Simulation summary

1. Fe₂ZrCP (Cmcm): r²SCAN density 6.74 g/cm³, energy above competing phases 53 meV/atom, cohesive energy 5.78 eV/atom, states at Fermi level 0.53 per eV per atom
2. S incorporated into Al₄₃Ga₅N₄₈: HSE (32% exact exchange) energy over the unstrained binaries 4 meV per cation
3. BaPdP (P21/c), (100) surface: learned potential, on a structure that it relaxed and DFT didn't adsorption energy of H by a learned potential, on a structure that it relaxed and DFT didn't 0.25 eV
4. Mg₂Ca₂₅O₂₇ (R3̄m): r2SCAN+rVV10 volume 13.3 Å³/atom
5. CoAuO2 (R-3m): r2SCAN+rVV10 energy of formation -0.97 eV/atom
6. BeCN2 (Cmc21): r2SCAN+rVV10 density 2.48 g/cm³, energy above competing phases 39 meV/atom, cohesive energy 5.90 eV/atom
7. delafossite CuYO₂ (R3̄m): r²SCAN volume 15.3 Å³/atom
8. La₂RbH₂S₂ (P3̄m1): r²SCAN volume 24.0 Å³/atom
9. ZrN gate on the HfO₂/SiO₂ dielectric bilayer (1.8 nm/0.7 nm) with 3 O-plane and 4 contact-plane sites unoccupied and a cap plane containing 1 aluminum and 1 yttrium atoms: drift-diffusion with the PBEsol/HSE06 barrier threshold voltage 0.449 V
10. Sn₂OIF (Cmme): r2SCAN+rVV10 net moment 0.00 μB/atom
11. (0001)-oriented Cs₂Ba₂Mg₃C₆O₁₈ surface (R3̄): r2SCAN+rVV10 semilocal ionisation energy 2.55 eV, semilocal electron affinity -1.67 eV
12. CoKO₂ (P4/nmm): r2SCAN+U energy of formation -1.44 eV/atom
13. Tl displaced from its lattice site in InSb: PBEsol Born-Oppenheimer dynamics displacement threshold 5.19 eV
14. (100)-oriented In₂BaSiSe₆ surface (I422): r2SCAN+rVV10 ionization energy 5.62 eV
15. hexagonal GaInO₃: r²SCAN volume 11.5 Å³/atom; vs expt.: volume = 11.42 Å³/atom (diffraction)
16. AlBe₂CuTe₄ (P4̄2m): r2SCAN+rVV10 energy of formation -0.41 eV/atom